- Sr2CoTeO6 (P21/c): r2SCAN+rVV10 largest atomic magnetic moment 2.53 Bohr magnetons, saturation magnetic polarisation Js 0.00 T, min(E_non-FM) − EFM -21 meV per magnetic atom; vs lab value: ordered moment 2.25 μB (for Co, 4 K, neutron powder diffraction)
- KBa2Mn2Bi5 (Ama2): r²SCAN D_calc 7.09 g/cm^3, decomposition energy (negative if stable) 13 meV per atom, energy of cohesion 2.89 eV atom⁻¹, DOS at the Fermi level 0.11 per eV per atom
- SbAsS3 (P21/c): r2SCAN+rVV10 relative mass taken up as O2 in the first step 13.7 %
- KZr3Te6 (R-3): r2SCAN+rVV10 E_form -1.12 eV atom⁻¹
- KSbN2 (R-3m): HSE06 computed smallest direct band-gap energy Eg,dir 3.05 eV
- EuMgPBr (R-3m): r2SCAN+U, with Eu²⁺ and U = 5 eV position of the lowest unoccupied 4f level (r2SCAN+U) 9.8 eV, position of the highest occupied 4f level (r2SCAN+U) -0.5 eV
- Co2(PO4)F (C2/m): r2SCAN+U+rVV10 volume 12.4 A^3/atom
- Pd15Tl4Pb (P4/mmm): r²SCAN D_calc 13.09 g/cm^3, decomposition energy (negative if stable) 30 meV per atom, energy of cohesion 3.86 eV atom⁻¹, DOS at the Fermi level 0.79 per eV per atom
- Cs2Ag2TiS4 (P42/mcm): r2SCAN+rVV10 D_calc 4.46 g/cm^3, decomposition energy (negative if stable) -53 meV per atom, energy of cohesion 3.99 eV atom⁻¹
- C4H10O3Se3 (P1): r2SCAN+D4 volume 12.3 A^3/atom
- CuTe (P21/c): r2SCAN+rVV10 D_calc 6.80 g/cm^3, decomposition energy (negative if stable) 59 meV per atom, energy of cohesion 3.33 eV atom⁻¹, DOS at the Fermi level 0.11 per eV per atom; vs lab value: CuTe (Pmmn): cohesive energy 578 kJ/mol (heats of formation); CuTe (vulcanite, Pmmn): density 7.1 g/cm³ (calculated from X-ray cell)
- Ca2Os2O7 (Fd-3m): r²SCAN magnetic moment per atom 0.00 Bohr magnetons per atom
- Cs3NiO4 (Pnma): r2SCAN+U volume 23.0 A^3/atom
- CuB9N9I (P-6): r2SCAN, on the structure from r2SCAN+rVV10 high-frequency dielectric constant calculated with r2SCAN 4.16
- SrCO3 (R3m): HSE06 computed band gap Eg 6.26 eV
- MnAsO4 (C2/c), element: Mg: r2SCAN+U computed band gap after filling with magnesium 2.27 eV
- Mn4NiSn4 (P63/mmc): r²SCAN volume 19.0 A^3/atom
- CePa (I41/amd): r²SCAN E_form 0.07 eV atom⁻¹
- KAuF4 (Cc): r²SCAN volume 20.6 A^3/atom; vs lab value: KAuF4 (I4/mcm): volume 17.01 Å³/atom (diffraction)
- Ag4O3 (C2/m): r²SCAN computed band gap Eg 0.00 eV
- KSmO2 (R-3m): HSE06 E_form -2.73 eV atom⁻¹
- K2NaSb (F-43m): HSEsol magnetic moment per atom 0.00 Bohr magnetons per atom
- LaPtBr (P4/nmm): r2SCAN+rVV10 D_calc 9.13 g/cm^3, decomposition energy (negative if stable) 50 meV per atom, energy of cohesion 5.57 eV atom⁻¹, DOS at the Fermi level 0.33 per eV per atom
- Ta3VOs2Ge3 (Ima2): r²SCAN E_form -0.36 eV atom⁻¹